Calculated properties

Ba4 O9 Ta2 (space group #165); r2SCAN (remark: without LO-TO splitting); highest zone-center phonon frequency 744 cm⁻¹
Ag1 B1 O4 Zn2 (space group #121); r2SCANh (remark: without LO-TO splitting); highest zone-center phonon frequency 884 cm⁻¹
ScAlO<sub>3</sub> perovskite (space group #62); PBE0 (remark: without LO-TO splitting); highest zone-center phonon frequency 733 cm⁻¹
Ca1 O3 Sn1 (space group #62); r2SCAN (remark: without LO-TO splitting); highest zone-center phonon frequency 725 cm⁻¹
Al1 In1 Mn1 S4 (space group #82); r2SCAN (remark: without LO-TO splitting); highest zone-center phonon frequency 430 cm⁻¹
MgZn3O4 (space group Cm); r2SCANh (remark: without LO-TO splitting); highest zone-center phonon frequency 563 cm⁻¹
In1 O4 Ra1 Y1 (space group #29); HSE06 (remark: without LO-TO splitting); highest zone-center phonon frequency 658 cm⁻¹
Mg2HgS3 (space group Cmc21); r2SCAN+rVV10 (remark: without LO-TO splitting); highest zone-center phonon frequency 360 cm⁻¹
N2 S1 Th2 (space group #164); r2SCANh (remark: without LO-TO splitting); highest zone-center phonon frequency 511 cm⁻¹
Y3WO7 (space group Cmcm); r2SCAN+U+rVV10 (remark: without LO-TO splitting); highest zone-center phonon frequency 841 cm⁻¹
InAl3As4 (space group P-43m); r2SCANh (remark: without LO-TO splitting); highest zone-center phonon frequency 373 cm⁻¹
zircon-type HfSiO<sub>4</sub>; PBEsol (remark: without LO-TO splitting); highest zone-center phonon frequency 1006 cm⁻¹ [observed: highest zone-centre phonon 1022 cm⁻¹ (powder, Raman spectroscopy)]
Au2 Ba1 Ge1 Se4 (space group #23); r2SCAN+rVV10 (remark: without LO-TO splitting); highest zone-center phonon frequency 272 cm⁻¹
Ag2MnGeSe4 (space group I-4); r2SCAN (remark: without LO-TO splitting); highest zone-center phonon frequency 258 cm⁻¹
O4 Sn1 Sr2 (space group #64); HSE06 (remark: without LO-TO splitting); highest zone-center phonon frequency 768 cm⁻¹
Mo1 O6 Sr3 (space group #36); r2SCAN (remark: without LO-TO splitting); highest zone-center phonon frequency 903 cm⁻¹